We ran HSE on Al4SiC4 in Pnnm and found that its computed least direct gap is 2.08 eV. As measured, Al4SiC4 (hexagonal wurtzite-type Al4SiC4, P63mc) has a smallest direct gap of 3.2 eV (phase modulated spectroscopic ellipsometry).
When NiAs-type PtSb is calculated with r²SCAN, the energy of formation is -0.43 eV per atom. Experiment gives it a formation enthalpy of -105 kJ/mol (298.15 K, direct synthesis calorimetry).
We ran r²SCAN on the (001) face of Zn₂VO₄ in Imma and found that its ionization potential is 5.33 eV.
When the (010) face of BaGaAlSe₄ in I222 is calculated with r²SCAN, the surface energy is 0.25 J/m².
When RbAc6P5Te2 in R-3m is calculated with r²SCAN, the computed least direct gap is 0.80 eV and the computed band gap with spin-orbit coupling is 0.44 eV.
When Ti₃Mo₂Tc₂ in Cmcm is calculated with r²SCAN, the energy of formation is -0.35 eV per atom.
We ran r²SCAN on the (112) face of ScNiGa₅ in P4/mmm (spin polarisation off) and found that its work function is 4.46 eV.
When the (112̄6) face of NaCaBiWO₆ in R3 is calculated with r²SCAN, the surface energy is 0.71 J/m².
When the (111̄) face of Sr₂₄HfOsW₆N₃₂ in P1 is calculated with r²SCAN (remark: may be polar), the surface energy is 0.92 J/m².
We ran r²SCAN on MgAu₂I₄ in P2/m and found that its bulk modulus is 9 GPa.
We ran r2SCAN+U on Ni₄MnO₆ in C2/m and found that its volume is 9.6 Å³ per atom.
When Ba₂Ti₄O₇N in I4/mmm is calculated with r²SCAN, the bulk modulus is 155 GPa.
We ran r²SCAN on BiPaO₄ in I4₁/amd and found that its energy of formation is -2.83 eV per atom.
We ran an optimally tuned hybrid (PBE-based, with a spin-orbit correction) on PtGe₃O₈ in P4̄2₁m and found that its computed excess of the least direct gap over the band gap, by the optimally tuned hybrid is 0.08 eV.
When La₂YThN₄ in P2/c is calculated with r²SCAN, the volume is 17.2 Å³ per atom.
We ran r²SCAN on VNiPt₂ in P4/mmm and found that its bulk modulus is 230 GPa.